Calculated properties

At the r2SCAN meta-GGA level, L12 NbRu3 shows a mass per unit volume of 11.33 g/cc, an E_compound − E_competing phases of 46 meV atom⁻¹, a cohesion energy of 6.48 eV/atom and an electronic DOS g(E_F) of 1.03 per eV per atom.
At the r2SCAN meta-GGA level, the (11-20) surface of GdInO3 [P63cm] shows a surface energy per unit area of 1.0 J m⁻².
At the HSE06 hybrid DFT level, Cd2SnSiAs4 [#82] shows a ΔH_f of -0.2 eV/atom.
According to r2SCAN+rVV10, ordered Mg0.8Cd0.2Se [#36] has a magnetization M of 0.0 μB per atom.
At the phonons alone in r2SCAN, at 300 K level, ScGe2 [#63] shows an electron MFP at 300 K (r²SCAN, incl. SOC correction if any) of 6.9 nm and a phonon-limited electrical resistivity at 300 K (r2SCAN, including any spin-orbit correction) of 19.28 micro-ohm cm.
According to r2SCAN meta-GGA, Sc5SiSe5 [#12] has an energy width ΔE of the transparent range above the lowest plasmon resonance of 0.12 eV, a bandwidth of hyperbolic dispersion of 0.00 eV, a C*_ab of 2, a CIE 1976 lightness (L*) of 63.3, a redness (a*) of -1 and a CIE b* of -2.
According to r2SCAN meta-GGA, Li2S2 [#136] has a mass per unit volume of 1.67 g/cc, an E_compound − E_competing phases of 50 meV atom⁻¹ and a cohesion energy of 3.35 eV/atom.
According to HSE06 hybrid DFT, scheelite-type CaSeO4 has a calculated E_g^dir of 5.86 eV.
At the r2SCAN, from the elastic constants level, monoclinic double perovskite Sr2YNbO6 shows a polycrystalline longitudinal sound velocity of 6.85 km/s, a S-wave velocity V_S of the polycrystalline aggregate of 3.81 km/s and a Debye characteristic temperature from elastic data of 522 K.
According to TASK, HgCd2Te3 [#9] has a calculated VBM–CBM gap of 1.1 eV.
According to DFT (PBEsol), SrNiIn4 [Cmcm] has a magnetization M of 0.0 μB per atom.
At the r2SCAN, of the electrons alone, at long wavelengths level, MgAl2SiN4 [#121] shows a birefringence δ of 0.036 and a refraction index of 2.054.
According to HSE06+D3, LiPN2 [I-42d] has a calculated VBM–CBM gap of 5.1 eV.
At the HSE06 hybrid DFT level, ordered Mg0.5Zn0.5S [#115] (temperature: 300) shows a lattice part of the thermal conductivity parallel to c at 300 K (Boltzmann transport theory, HSE06 hybrid DFT) of 14.93 W/(m K).
At the r2SCAN with the coupling to phonons level, Y2CdGe2 [#127] shows an electronic heat capacity coefficient γ_el (r2SCAN functional) of 4.13 mJ/(mol K²).
According to r2SCAN meta-GGA, a (111)-oriented CuAl2-type Mn2B surface has a surface energy per unit area of 2.8 J m⁻².
According to r2SCAN meta-GGA, a (210)-oriented CsCl-type IrAl surface has a surface energy per unit area of 2.4 J m⁻².
According to Boltzmann equation in r2SCAN+rVV10, CdAlBiTe [#160] has an off-diagonal share of the lattice thermal conductivity at 300 K from r2SCAN Boltzmann transport of 0.64 %, a lattice thermal conductivity anisotropy ratio κ_max/κ_min at 300 K (BTE, r2SCAN) of 1.13, a κ_lat along the lowest-conductivity axis (T = 300 K, BTE, r²SCAN) of 5.76 W/(m K), an average relative linewidth ⟨Γ/ω⟩ at 300 K from the r2SCAN phonon Boltzmann equation of 1.13 % and an average lattice thermal conductivity at 300 K (r2SCAN+rVV10) of 6.25 W/(m K).
At the r2SCAN meta-GGA level, Bi4O7 [P-1] shows a calculated VBM–CBM gap of 1.5 eV. When Bi4O7 (P-1) is measured, the band gap is 1.82 eV (powder, UV-vis diffuse reflectance).
According to r2SCAN meta-GGA, Ga7AlO12 [P-1] has a lattice thermal conductivity along the most conductive direction at 300 K (BTE, r2SCAN) of 16.11 W/(m K).
According to DD-r2SCANH with spin-orbit coupling, AgCd2InS4 [#31] has a minimum direct energy gap less the fundamental gap with the dielectric-dependent hybrid DD-r²SCANH of 0.00 eV.
According to r2SCAN meta-GGA, a (10-10)-oriented Y6MnBi2 surface [#189] has a surface energy per unit area of 0.9 J m⁻².
According to r2SCAN meta-GGA, C40 TiSi2 [P6222] has a volume per atom of 14 A^3/atom. In the lab, TiSi2 (Fddd) shows a volume of 14.14 Å³/atom (diffraction).
According to r2SCAN meta-GGA, the (112) surface of TiNb4Mo3 [P4/mmm] has an E_vac − E_F of 4.0 eV.
At the r2SCAN meta-GGA level, Na2Sn(C2O4)2 [#15] shows an incompressibility of 27 GPa.
According to r2SCAN meta-GGA, a (20-1)-oriented RbLiZn3O4 surface [#8] (remark: may be polar) has a surface energy per unit area of 0.6 J m⁻².
According to r2SCAN meta-GGA, a (041)-oriented CsLaZnTe3 surface [#63] has a surface energy per unit area of 0.3 J m⁻².
At the r2SCANh level, Li3Zn2SbO6 [#12] shows a calculated VBM–CBM gap of 4.4 eV.
According to r2SCAN meta-GGA, Ti3Nb2Mo [#11] has a transport spin polarisation P_t (negative for minority spin) of 0.00 %, a lowest intraband plasma frequency over all polarization directions of 3.13 eV, a maximum directional plasma frequency ω_p,max of 4.14 eV, a resistivity–mean free path product of 12.4 10⁻¹⁶ Ω m², a resistivity times electron mean free path along the axis where the product is smallest of 9.4 10⁻¹⁶ Ω m² and a ρλ along the worst axis of 16.0 10⁻¹⁶ Ω m².
According to r2SCAN meta-GGA, the (10-11) surface of MgIr2 [P63/mmc] has an E_vac − E_F of 4.4 eV.
According to r2SCAN meta-GGA, Fe5Pd [#65] has a ΔH_f of 0.0 eV/atom.
At the Boltzmann equation in r2SCAN+rVV10 level, HgIn4Te3 [#12] (temperature: 300) shows a mean phonon Γ/ω (r2SCAN+vdW, 300 K) of 11.9 %.